Calculated properties

We ran DFT (PBE) on TiFe2C in Fm-3m, cubic (remark: doubtful) and found that its density of electronic states g(E) within roughly 0.2 eV on either side of the Fermi level is 0.088 states/eV per atom. We ran rSCAN on Ca3PCl3 perovskite and found that its mh* (harmonic average over directions) is 0.490 m_0. We ran DFT (PBEsol) on calcium iron arsenide in I4/mmm, tetragonal (at the lattice parameters of CaPd2As2) and found that its density of electronic states g(E) within roughly 0.2 eV on either side of the Fermi level is 1.043 states/eV per atom, its spin polarisation near the Fermi level is -33.00 %, its largest on-site spin moment is 1.457 μB, its intraband plasma frequency ωp (isotropic average) is 3.296 eV, its ħω_p,ab is 3.595 eV and its ħω_p,c is 2.597 eV. In experiments on unstrained CaFe2As2 (I4/mmm), the ordered moment is 0.8 μB (for Fe) and the plasma energy is 1.86 eV (single crystal, in the basal plane, 300 K, ab-plane reflectance). When MoReTe4 in P-6m2, hexagonal is calculated with rVV10, the largest on-site spin moment is 0.400 μB. We ran rVV10 on CuGeO2 in P4/nmm, tetragonal and found that its ρ_calc is 4.782 g/cm3, its mean nearest-neighbour distance is 2.049 angstrom, its a-axis lattice constant is 3.828 angstrom, its lattice parameter c is 7.970 angstrom and its ⟨dNN⟩ (Cu site, 4-fold coordination) is 1.943 angstrom. We ran DFT (PBEsol) on Ba5In4S7Te4 in Imm2, orthorhombic (biaxially strained by +2% in the (001) plane) and found that its cell volume per atom is 31.5 Å^3/atom. In experiments on unstrained Ba5In4S7Te4 (Imm2), the volume is 31.43 Å³/atom (293 K, diffraction). We ran PBE+U on GdIrGe in Pnma, orthorhombic and found that its cell volume per atom is 19.4 Å^3/atom. When CaMn2Pb2 in I4/mmm, tetragonal (FM) is calculated with WC, the net spin moment is 1.51 μB per atom. When PtFeCo3Ni3 in P4mm, tetragonal is calculated with DFT (PBEsol), the density of electronic states g(E) within roughly 0.2 eV on either side of the Fermi level is 1.131 states/eV per atom, the spin polarisation near the Fermi level is -67.12 % and the largest on-site spin moment is 2.779 μB. When Mn2Fe4CdSn in R-3m, rhombohedral is calculated with TPSS, the density of electronic states g(E) within roughly 0.2 eV on either side of the Fermi level is 1.189 states/eV per atom, the spin polarisation near the Fermi level is -42.65 % and the largest on-site spin moment is 2.649 μB. When ordered Hf0.5Ti0.5FeH in Amm2, orthorhombic (biaxially strained by +0.8% in the (001) plane) is calculated with DFT (PBE), the a-axis lattice constant is 4.228 angstrom, the lattice parameter b is 3.010 angstrom, the lattice parameter c is 9.871 angstrom, the ρ_calc is 8.990 g/cm3, the mean nearest-neighbour distance is 1.878 angstrom and the minimum first-shell coordination distance d_min of Hf is 2.135 angstrom. We ran DFT (PBEsol) on PbFe2SnO6 in P4/mmm and found that its ρ_calc is 8.096 g/cm3, its mean nearest-neighbour distance is 2.046 angstrom, its a-axis lattice constant is 3.798 angstrom, its lattice parameter c is 7.588 angstrom and its ⟨dNN⟩ (Fe site, 6-fold coordination) is 1.899 angstrom. When CdZn5O6 in Cm (+2.4% biaxial strain in the (100) plane) is calculated with DFT-LDA (remark: doubtful), the energy relative to the unstrained structure is 9.226 meV per atom. When PbCaSb4O12 in P-31m, trigonal is calculated with DFT (r2SCAN) (remark: doubtful), the mh* (harmonic average over directions) is 3.158 m_0. When ordered Cd0.5Hg0.5Te in P3m1, trigonal (biaxially strained by +1% in the (0001) plane) is calculated with DFT-LDA, the energy relative to the unstrained structure is 1.698 meV per atom and the ⟨σ∥⟩ (tension positive) is 0.785 GPa. When MoOS in P4/nmm, tetragonal is calculated with LDA (VWN), the calculated bandgap energy is 0.00 eV. We ran revPBE on Na2LiSbO4 in P-6m2, hexagonal and found that its formation energy is -1.16 eV/atom. When TiGeO4 in Pmmm, orthorhombic (+2% strain applied along the [100] axis) is calculated with GW (G0W0 from PBE), the calculated bandgap energy is 2.65 eV. We ran DFT (PBE) on PdCdSi in Fmmm (at 3 GPa) and found that its density of electronic states g(E) within roughly 0.2 eV on either side of the Fermi level is 0.325 states/eV per atom. We ran r2SCAN+D3(BJ) on ordered PtS0.75Se1.25 in P3m1, trigonal (biaxially strained by -1.2% in the (0001) plane) and found that its strain component in the direction normal to (0001) is 2.652 %. When Li2PdO2 in Immm is calculated with B3LYP+D3(BJ), the calculated bandgap energy is 3.41 eV. When Suzuki-type Na6MnCl8 is calculated with PBE0, the net spin moment is 0.33 μB per atom. We ran DFT (PBEsol) on Ti6CN5 in P2/m, monoclinic (biaxially strained by +1.6% in the (001) plane) and found that its cell volume per atom is 9.6 Å^3/atom. When Nb2F in Fmmm, orthorhombic is calculated with RPBE (remark: doubtful: it includes the strain energy of another functional's geometry), the formation energy is -0.84 eV/atom.